formula  symmetry  case  theory  remark  result  expt.
Ag3 Bi1 Cd2 O6  C2/m, monoclinic  -  r²SCAN  -  a 5.834 Å; b-axis lattice constant 10.14 Å; c-axis length 6.687 Å; D_calc 7.523 g/cm^3; mean nearest-neighbour (NN) spacing 2.116 Å; lattice angle β of the conventional cell 107.8 degrees  -
SrMgPtGe2  I-4m2  -  HSE06  -  mean density of states in a window of roughly ±0.2 eV centred on E_F 0.260 states/eV per atom; G_H 48.45 GPa; VRH Young's modulus 120.6 GPa; elastic stiffness coefficient c11 134.8 GPa; elastic stiffness coefficient c12 38.28 GPa; elastic stiffness coefficient c13 52.07 GPa  -
Cd1 Sc2 Se4  Fd-3m, cubic  -  PET-MAD-S 1.6 (machine-learned potential)  -  ΔE_f -1.64 eV/atom  -
Al1 Fe1 Mn1 Mo1  P4mm, tetragonal  -  MACE-MPA-0 (machine-learned potential)  -  G_H 95.23 GPa; VRH Young's modulus 238.5 GPa; elastic stiffness coefficient c11 241.4 GPa; elastic stiffness coefficient c12 115.6 GPa; elastic stiffness coefficient c13 114.7 GPa; elastic stiffness coefficient c33 273.7 GPa  -
Al3 Ca1  Fm-3m, cubic  -  MS-B86bl  -  cell volume per atom 20.9 Å3/atom  -
As1 Pt1  P-3m1, trigonal  -  PET-OMat-S (machine-learned potential)  -  ΔE_f -0.34 eV/atom  -
Ga5 Mg1 O8  F-43m, cubic  -  r²SCAN-L  -  theoretical VBM–CBM gap 0.00 eV  -
Sn2S3Se  P-3m1  -  r²SCAN  doubtful: it includes the strain energy of another functional's geometry  ΔE_f -0.49 eV/atom  -
C15 NbCr2  Fd-3m  -  HSE06  -  lowest q = 0 optical phonon frequency ν_opt (minus sign if imaginary) 195.5 cm-1  -
O3 Pb1 Ti1  P21/m, monoclinic  -  DD-PBE0+SOC  -  theoretical E_g^dir 4.191 eV  -
Si1 Ti2  Immm, orthorhombic  in the unit cell of Ti2Ga  r²SCAN  -  electron-phonon coupling parameter 0.504; mean free path of electrons at 300 K 3.730 nm  -
Cu2 Ge1 S3  Cmc21, orthorhombic  -  PBEsol  -  lowest q = 0 optical phonon frequency ν_opt (minus sign if imaginary) 61.92 cm-1; directionally averaged lattice thermal conductivity κ_L at 300 K 9.818 W m-1 K-1; isotopically pure lattice thermal conductivity κ_pure at 300 K, averaged over x, y and z 9.944 W m-1 K-1  Cu2 Ge1 S3 (high-temperature, F-43m): thermal conductivity 1.2 W/(m K) (300 K)
Al3 As5 Ga2  Imm2, orthorhombic  -  r²SCAN  without LO-TO splitting  highest phonon wavenumber at q = 0 (without LO–TO splitting) 370 cm-1  -
O8 Si1 Sn3  C2/m, monoclinic  -  r²SCAN  -  avg. NN distance at the Si site (6 neighbors) 1.829 Å  -
CdTe  P42/mnm  -  PBEsol  -  cell volume per atom 36.3 Å3/atom  CdTe (F-43m): volume 34.01 Å³/atom (diffraction)
Ga2 Pt2 Zn1  P-3m1, trigonal  -  optB88-vdW  -  mean density of states in a window of roughly ±0.2 eV centred on E_F 0.293 states/eV per atom  -
Ca1 F4 Pb1  P4/mmm, tetragonal  -  PBEsol0  -  cell volume per atom 15.0 Å3/atom  -
Cd1 Cs1 Li1 O2  C2/m, monoclinic  -  rVV10  doubtful: it includes the strain energy of another functional's geometry  ΔE_f -1.49 eV/atom  -
Cu2 Mg1 S2  R-3m, rhombohedral  in the unit cell of MgCu2Se2  HSE12s  -  theoretical E_g^dir 1.614 eV  -
Au1 O2 Y2  I4/mmm, tetragonal  -  r²SCAN+rVV10  -  theoretical VBM–CBM gap 0.00 eV  -
SnSi5  I-4m2  -  TASK  -  effective mass of electrons 0.29 mₑ  -
Ni3 Rh1 Zn4  P4/mmm, tetragonal  -  PET-OMat-S (machine-learned potential)  -  incompressibility 154 GPa  -
Li2O  P42/mnm  -2.4% biaxial strain in the (110) plane  r²SCAN  -  total energy per atom referenced to zero strain 7.456 meV/atom; mean in-plane stress σ_∥ (positive = tensile) -5.609 GPa  -
Y3Au2Ga  P4/mmm  -  mBEEF  -  mean density of states in a window of roughly ±0.2 eV centred on E_F 0.527 states/eV per atom  -
In3 La1 Y2  P4/mmm, tetragonal  -  PET-OMat-S (machine-learned potential)  -  cell volume per atom 28.0 Å3/atom  -
La1 N1 Rh2 Si2  I4/mmm, tetragonal  -  HSE06  -  mean density of states in a window of roughly ±0.2 eV centred on E_F 0.254 states/eV per atom  -
Ba1 Nb2 O6 Sr1  Fm-3m, cubic  external pressure of 7.5 GPa  HSE06  -  theoretical VBM–CBM gap 0.00 eV  -
GeSnSSe  R-3m  -  r²SCAN  -  cell volume per atom 23.3 Å3/atom  -
La2 Mg1 O6 Ti1  C2/m, monoclinic  uniaxial ε_[001] = +2.4%, ε_⊥ = 0  PBEsol  without LO-TO splitting  highest phonon wavenumber at q = 0 (without LO–TO splitting) 689 cm-1  unstrained La2 Mg1 O6 Ti1 (P21/c): highest zone-centre phonon 722.2 cm⁻¹ (powder, Raman)
LuZr3Al8  P3m1  -  N12  -  ΔE_f -0.54 eV/atom  -
Pb3 S3 Se1 Sn1  Cm, monoclinic  -  r²SCAN  doubtful: the cell and its end members may not have kept one structure  mixing energy relative to Pb4S3Se and Sn4S3Se in the C2/m structure 4.028 meV/atom  -
Rb4H2O2BrCl  Pm  -  PBEsol  -  theoretical E_g^dir 3.504 eV  -